Simulation summary

With r²SCAN, we obtain for Bi substituting for Se in MgSe (P42/mnm) (1 in 16) (remark: doubtful) a computed widest band gap in the vicinity of the Fermi level of 1.293 eV. In experiments on undoped MgSe (zinc blende, F-43m), the band gap is 4.05 eV (300 K).
With GGA-PBEsol, we obtain for rhombohedral CaIn2TiO6 (R3) a computed widest band gap in the vicinity of the Fermi level of 2.723 eV and a computed gap between the highest occupied and lowest unoccupied levels of 2.723 eV.
With HSE, we obtain for As substituting for O (3-fold site) in ScIn2AlO6 (C2/m) (1 in 24) a computed widest band gap in the vicinity of the Fermi level of 1.458 eV, a computed gap between the highest occupied and lowest unoccupied levels of 1.458 eV, a total magnetization of the cell of 1 Bohr magnetons and a maximum site-projected spin moment of 0.346 Bohr magnetons.
With r2SCAN+D4, we obtain for a neutral selenium monovacancy (site 1 of 6) in trigonal Ga3AlTeSe3 (P3m1) (supercell of 64 atoms) (remark: doubtful: the cell, or its vacuum, may be too small for this result) a computed widest band gap in the vicinity of the Fermi level of 0.917 eV and a computed gap between the highest occupied and lowest unoccupied levels of 0.917 eV.
Calculations on a neutral zirconium monovacancy in a sheet of ZrSeTe (supercell of 36 atoms) with HSE yield a computed widest band gap in the vicinity of the Fermi level of 1.119 eV and a computed gap between the highest occupied and lowest unoccupied levels of 1.119 eV.
Calculations on Ga4AlSb5 (I-4m2) with mTASK yield a computed widest band gap in the vicinity of the Fermi level of 1.006 eV and a computed gap between the highest occupied and lowest unoccupied levels of 1.006 eV. Measurements on Al0.2Ga0.8Sb (alloy, F-43m) find a band gap of 0.94 eV (300 K, cast ingot, p-type 8.6e17 to 2.8e18 cm-3, optical).
Calculations on Zn7S4Se3 (Cm) with HSE yield a computed widest band gap in the vicinity of the Fermi level of 2.714 eV and a computed gap between the highest occupied and lowest unoccupied levels of 2.714 eV.
Calculations on orthorhombic Pb6S5Se (Pmmm) with HSE yield a computed widest band gap in the vicinity of the Fermi level of 0.824 eV and a computed gap between the highest occupied and lowest unoccupied levels of 0.824 eV.
With DD-r2SCANH, we obtain for the neutral oxygen interstitial in monoclinic Sr2CaPbTe4 (P2/m) (supercell of 32 atoms) a computed widest band gap in the vicinity of the Fermi level of 2.502 eV and a computed gap between the highest occupied and lowest unoccupied levels of 2.502 eV.
Calculations on rhombohedral Al2B3P4As (R3m) with HSE yield a computed widest band gap in the vicinity of the Fermi level of 1.153 eV and a computed gap between the highest occupied and lowest unoccupied levels of 1.153 eV.
Calculations on a tellurium atom occupying a phosphorus lattice site in chalcopyrite cadmium germanium diphosphide (I-42d) (1 out of 16) with LAK yield a computed widest band gap in the vicinity of the Fermi level of 1.306 eV and a computed gap between the highest occupied and lowest unoccupied levels of 0.000 eV. When undoped CdGeP2 (I-42d) is measured, the band gap is 1.8 eV.
With HSE06@PBE, we obtain for a nitrogen atom occupying an oxygen lattice site (site 2 of 8) in monoclinic SnGeSi2O8 (Pm) (12.5% N doping) a computed widest band gap in the vicinity of the Fermi level of 2.778 eV, a computed gap between the highest occupied and lowest unoccupied levels of 2.778 eV, a total magnetization of the cell of 1 Bohr magnetons and a maximum site-projected spin moment of 0.297 Bohr magnetons.
Calculations on neutral interstitial bismuth in trigonal Ba3Rh2BiO9 (P-3m1) (supercell of 30 atoms) with HSE yield a computed widest band gap in the vicinity of the Fermi level of 0.280 eV, a computed gap between the highest occupied and lowest unoccupied levels of 0.000 eV, a total magnetization of the cell of 3 Bohr magnetons and a maximum site-projected spin moment of 0.796 Bohr magnetons.
Calculations on TiO2(B) (C2/m) with r2SCAN0 yield a computed widest band gap in the vicinity of the Fermi level of 5.561 eV and a computed gap between the highest occupied and lowest unoccupied levels of 5.561 eV. In the lab, it shows a band gap of 3.0 eV (TiO2 (B), n-type).
With HSE, we obtain for a ruthenium atom occupying a bismuth lattice site in trigonal SrBi2O6 (P-31m) (12.5% Ru doping) a computed widest band gap in the vicinity of the Fermi level of 2.247 eV, a computed gap between the highest occupied and lowest unoccupied levels of 2.247 eV, a total magnetization of the cell of 3 Bohr magnetons and a maximum site-projected spin moment of 1.789 Bohr magnetons. Experiment gives undoped SrBi2O6 (P-31m) an optical gap of 2.0 eV (diffuse reflectance).
Calculations on a mercury atom occupying a gallium lattice site in hexagonal YGaO3 (P63cm) (1 out of 6) with PBE0 yield a computed widest band gap in the vicinity of the Fermi level of 2.824 eV, a computed gap between the highest occupied and lowest unoccupied levels of 1.986 eV, a total magnetization of the cell of 1 Bohr magnetons and a maximum site-projected spin moment of 0.200 Bohr magnetons.
Calculations on hexagonal-diamond germanium (P63/mmc) with GW (G0W0@r2SCAN) yield a computed widest band gap in the vicinity of the Fermi level of 0.365 eV and a computed gap between the highest occupied and lowest unoccupied levels of 0.365 eV.
Calculations on a neutral chlorine-on-thallium antisite in rhombohedral TlO3Cl (R3m) (supercell of 35 atoms) with HSE yield a computed widest band gap in the vicinity of the Fermi level of 4.547 eV, a computed gap between the highest occupied and lowest unoccupied levels of 0.000 eV, a total magnetization of the cell of 2 Bohr magnetons and a maximum site-projected spin moment of 0.592 Bohr magnetons.
With HISS, we obtain for the neutral fluorine interstitial in orthorhombic BaLa2S4 (Cmcm) (supercell of 28 atoms) a computed widest band gap in the vicinity of the Fermi level of 2.416 eV, a computed gap between the highest occupied and lowest unoccupied levels of 0.163 eV, a total magnetization of the cell of 1 Bohr magnetons and a maximum site-projected spin moment of 0.302 Bohr magnetons.
With HSE, we obtain for Ga2Se2Te (I41md) a computed widest band gap in the vicinity of the Fermi level of 2.636 eV and a computed gap between the highest occupied and lowest unoccupied levels of 2.636 eV.
Calculations on a tin atom occupying an indium lattice site in monoclinic Mg2CuInSe4 (Cm) (1 out of 6) with HSE (remark: doubtful: the moment doesn't fit the electron count, so bands are partly filled on this k-mesh) yield a computed widest band gap in the vicinity of the Fermi level of 0.377 eV, a computed gap between the highest occupied and lowest unoccupied levels of 0.000 eV, a total magnetization of the cell of 0.750 Bohr magnetons and a maximum site-projected spin moment of 0.129 Bohr magnetons.
Calculations on a molybdenum atom occupying a tantalum lattice site in tetragonal TaVO5 (P4/n) (1 out of 4) with r²SCAN yield a computed widest band gap in the vicinity of the Fermi level of 1.420 eV and a computed gap between the highest occupied and lowest unoccupied levels of 0.358 eV.
With LDA, we obtain for tetragonal Sn2Ge5Si5 (P-4m2) a computed widest band gap in the vicinity of the Fermi level of 0.259 eV and a computed gap between the highest occupied and lowest unoccupied levels of 0.259 eV.
With DD-r2SCANH, we obtain for a neutral bromine monovacancy in orthorhombic SnClBr (Pnma) (supercell of 24 atoms) a computed widest band gap in the vicinity of the Fermi level of 1.685 eV, a computed gap between the highest occupied and lowest unoccupied levels of 1.655 eV, a total magnetization of the cell of 1 Bohr magnetons and a maximum site-projected spin moment of 0.182 Bohr magnetons.
With DD-r2SCANH, we obtain for a cadmium atom occupying a copper lattice site in orthorhombic Cu2MnZrS4 (Fmm2) (1 out of 8) (remark: doubtful) a computed widest band gap in the vicinity of the Fermi level of 0.829 eV.
Calculations on a neutral zinc monovacancy (site 2 of 3) in tetragonal HgZn5Te6 (P-4m2) (supercell of 24 atoms) with r²SCAN (remark: doubtful: the moment doesn't fit the electron count, so bands are partly filled on this k-mesh) yield a computed widest band gap in the vicinity of the Fermi level of 1.071 eV and a computed gap between the highest occupied and lowest unoccupied levels of 0.000 eV.
With rev-vdW-DF2, we obtain for trigonal cadmium diiodide (CdI2) (P-3m1) a computed widest band gap in the vicinity of the Fermi level of 2.089 eV and a computed gap between the highest occupied and lowest unoccupied levels of 2.089 eV. Experiment gives CdI2 (4-layer polytype, P-3m1) a band gap of 2.93 eV (film, 250 nm, 295 K, optical absorption).
With HSE, we obtain for an iodine atom occupying a chlorine lattice site in a sheet of HfS2Cl2 (1 out of 12) a computed widest band gap in the vicinity of the Fermi level of 2.774 eV and a computed gap between the highest occupied and lowest unoccupied levels of 2.774 eV.
With r²SCAN, we obtain for Ge substituting for C in PtZnC4N4 (P42/mcm) (1 in 16) a computed widest band gap in the vicinity of the Fermi level of 3.263 eV and a computed gap between the highest occupied and lowest unoccupied levels of 3.263 eV.
With HSE, we obtain for As substituting for Sn (site 2 of 6) in Sn3GeSi2 (Cm) (1 in 18) a computed widest band gap in the vicinity of the Fermi level of 0.245 eV and a computed gap between the highest occupied and lowest unoccupied levels of 0.000 eV.
Calculations on an arsenic atom occupying a selenium lattice site (site 1 of 3) in monoclinic Cs2GeSe3 (C2/m) (1 out of 18) with GGA-PBEsol (remark: doubtful) yield a computed widest band gap in the vicinity of the Fermi level of 1.033 eV.
With SCAN+rVV10, we obtain for a neutral bromine monovacancy (5-fold site) in tetragonal K4GaBr5 (I4) (supercell of 30 atoms) a computed widest band gap in the vicinity of the Fermi level of 2.654 eV and a computed gap between the highest occupied and lowest unoccupied levels of 0.971 eV.